Computed values

formula & space group & system & experimental value & method & remark & result \\
\hline
AuCu3-type YIn₃ & Pm-3m, No. 221 & - & - & GGA-PBEsol & - & EPC constant λ 0.473; conduction-electron mean free path at 300 K 9.609 nm \\
NiAs-type palladium monotelluride & - & - & electron–phonon coupling constant = 0.7 (polycrystal, by McMillan's formula, McMillan formula from Tc and a Debye temperature of 200 K) & GGA-PBEsol & doubtful & EPC constant λ 0.636 \\
C15 ZrZn2 & Fd-3m & - & - & r²SCAN & doubtful & EPC constant λ 0.959; conduction-electron mean free path at 300 K 1.464 nm \\
NaCl-type scandium monoarsenide & - & - & - & GGA-PBEsol & - & EPC constant λ 0.118; conduction-electron mean free path at 300 K 27.73 nm \\
nickel monoboride (NiB) & Cmcm, No. 63 & 9 GPa & - & GGA-PBEsol & - & EPC constant λ 0.216; conduction-electron mean free path at 300 K 12.70 nm \\
TiRu & Pm-3m, No. 221 & at the lattice parameters of ZrRu & - & r²SCAN & - & EPC constant λ 0.160; conduction-electron mean free path at 300 K 23.22 nm \\
delta-hafnium(III) nitride & - & - & - & r²SCAN & - & EPC constant λ 0.970; conduction-electron mean free path at 300 K 4.321 nm \\
TiGeSi & Fdd2, No. 43 & - & - & GGA-PBEsol & - & EPC constant λ 0.284; conduction-electron mean free path at 300 K 11.38 nm \\
body-centered cubic molybdenum & - & +4.5% shear, axes [001] and [110] & unstrained Mo (bcc, Im-3m): electron–phonon coupling constant = 0.41 (by McMillan's formula, from McMillan equation with mu* = 0.13) & r²SCAN & - & EPC constant λ 0.426; conduction-electron mean free path at 300 K 13.04 nm \\
face-centered cubic aluminium & - & 6 GPa & Al (Fm-3m) at ambient pressure: electron–phonon coupling constant = 0.38 (by McMillan's formula) & r²SCAN & - & EPC constant λ 0.305; conduction-electron mean free path at 300 K 35.41 nm \\
AlB2-type ZrB2 & P6/mmm & +0.5% biaxial strain in the (10-10) plane & - & r²SCAN & - & EPC constant λ 0.129; conduction-electron mean free path at 300 K 45.78 nm \\
NbTa & Pm-3m & on the lattice of NbW & unstrained NbTa (alloy, Im-3m): electron–phonon coupling constant = 0.78 (by McMillan's formula, from measured Tc and Debye temperature) & GGA-PBEsol & - & EPC constant λ 1.012; conduction-electron mean free path at 300 K 3.770 nm \\
A15 Nb₃Sb & - & - & electron–phonon coupling constant = 0.3 (A15) & r²SCAN & doubtful & EPC constant λ 0.372; conduction-electron mean free path at 300 K 5.266 nm \\
TaV & Pm-3m, No. 221 & - & Ta0.5V0.5 (alloy, Im-3m): electron–phonon coupling constant = 0.558 (by McMillan's formula, McMillan formula) & r²SCAN & - & EPC constant λ 1.272; conduction-electron mean free path at 300 K 2.101 nm \\
fluorite-type AuGa₂ & - & - & electron–phonon coupling constant = 0.442 (fluorite, single crystal, by McMillan's formula, from measured Tc, assuming mu* = 0.1) & GGA-PBEsol & doubtful & EPC constant λ 0.517 \\
rock-salt LaS & Fm-3m & - & - & r²SCAN & - & EPC constant λ 0.428; conduction-electron mean free path at 300 K 6.471 nm \\
Cr3Si-type V₃Pt & - & - & - & GGA-PBEsol & doubtful & EPC constant λ 1.179; conduction-electron mean free path at 300 K 0.951 nm \\
α-elemental magnesium & - & - & electron–phonon coupling constant = 0.28 (point-contact (transport-like) lambda, free-electron model, point-contact spectroscopy) & r²SCAN & doubtful & EPC constant λ 0.230 \\
C15 TaV₂ & Fd-3m, No. 227 & 4 GPa & - & r²SCAN & doubtful & EPC constant λ 1.093; conduction-electron mean free path at 300 K 1.474 nm \\
B1 zirconium(III) nitride & - & 10 GPa & ZrN (Fm-3m) at ambient pressure: electron–phonon coupling constant = 0.627 (by McMillan's formula from the critical temperature) & r²SCAN & - & EPC constant λ 0.782; conduction-electron mean free path at 300 K 5.484 nm \\
D022 tantalum trialuminide & - & biaxially strained by -3.6% in the (110) plane, cell otherwise fixed & - & GGA-PBEsol & doubtful & EPC constant λ 0.096; conduction-electron mean free path at 300 K 41.82 nm \\
W₃Cu & Pm-3m, No. 221 & - & - & GGA-PBEsol & - & EPC constant λ 0.451; conduction-electron mean free path at 300 K 7.409 nm \\
HfWAlC & P-6m2, No. 187 & - & - & GGA-PBEsol & doubtful: the k-mesh, or the interpolation on it, may be too coarse & EPC constant λ 0.792 \\
Pt2Si & I4/mmm & +0.75% uniaxial strain along [100] & - & GGA-PBEsol & - & EPC constant λ 0.267; conduction-electron mean free path at 300 K 35.60 nm \\
RuAl & Pm-3m & on the lattice of RuSi & - & r²SCAN & - & EPC constant λ 0.353; conduction-electron mean free path at 300 K 10.64 nm \\
Ta & Im-3m & - & electron–phonon coupling constant = 0.78 (inversion of superconducting tunnelling spectra) & GGA-PBEsol & - & EPC constant λ 0.940; conduction-electron mean free path at 300 K 3.723 nm \\
fcc elemental lithium & - & - & Li (phase not stated): electron–phonon coupling constant = 0.4 (recommended thermodynamic lambda) & r²SCAN & - & EPC constant λ 0.369; conduction-electron mean free path at 300 K 11.94 nm \\
CsCl-type PdCu & - & - & - & GGA-PBEsol & - & EPC constant λ 0.114; conduction-electron mean free path at 300 K 27.41 nm \\
CrB-type niobium monoboride & - & +3.38% shear, axes [010] and [001] & - & GGA-PBEsol & - & EPC constant λ 0.233; conduction-electron mean free path at 300 K 16.68 nm \\
fluorite-type nickel disilicide & - & - & - & r²SCAN & - & EPC constant λ 0.270; conduction-electron mean free path at 300 K 14.18 nm \\
RuB2-type osmium diboride & - & biaxially strained by +2.4% in the (010) plane, cell otherwise fixed & unstrained OsB2 (Pmmn): electron–phonon coupling constant = 0.5 (by McMillan's formula, inverted McMillan formula) & GGA-PBEsol & - & EPC constant λ 0.493; conduction-electron mean free path at 300 K 6.114 nm \\
B2 MgY & Pm-3m & - & - & GGA-PBEsol & - & EPC constant λ 0.539; conduction-electron mean free path at 300 K 2.666 nm \\